Calculated properties

Task: estimate the r2SCAN meta-GGA result for scandium osmium boride (ScOsB2) (space group No. 62).
Answer: volume per atom 11.3 Å3/atom

Q: What does r2SCAN meta-GGA give for Cr23C6-type Co20Al3B6?
A: The highest magnetic moment on any atom is 1.51 μ_B, the saturation magnetisation μ_0M_s is 0.96 T, the magnitude of the spin polarization at the Fermi level is 41 % and the FM stabilisation energy against the most favourable competing order is 56 meV per magnetic atom.
Experimentally, Co20Al3B6 (Fm-3m) has an ordered moment of 0.6 μB (for Co, thermomagnetic measurement) and a saturation moment per atom of 0.41 μB (Cr23C6 type).

Q: What does r2SCAN meta-GGA give for GaTiTaO6 (space group P42nm)?
A: The enthalpy of formation is -2.88 eV/atom.

Task: estimate the HSEsol result for ordered Mg0.125Zn0.875O (space group No. 8).
Answer: calculated electronic band gap 2.77 eV

Task: estimate the HSE06 hybrid DFT result for monoclinic LiErO2 (remark: 4f levels left out).
Answer: calculated electronic band gap 5.80 eV

Q: What does r2SCAN meta-GGA give for rubidium molybdenum telluride (RbMo3Te3) (space group No. 176)?
A: The magnetic moment is 0.00 μB/atom.

Task: estimate the r2SCAN meta-GGA result for alpha-ZrSi (space group No. 62).
Answer: crystallographic density D_x 5.61 g cm⁻³, E_hull (compound itself excluded from the hull) -102 meV/atom, cohesive energy per atom 6.16 eV/atom and Fermi-level density of states 0.22 per eV per atom
Measurements on it find a density of 5.69 g/cm³ (B27, calculated from X-ray cell).

Task: estimate the r2SCAN meta-GGA result for K9Y3Si12O32F2 (space group No. 2).
Answer: bulk modulus B 59 GPa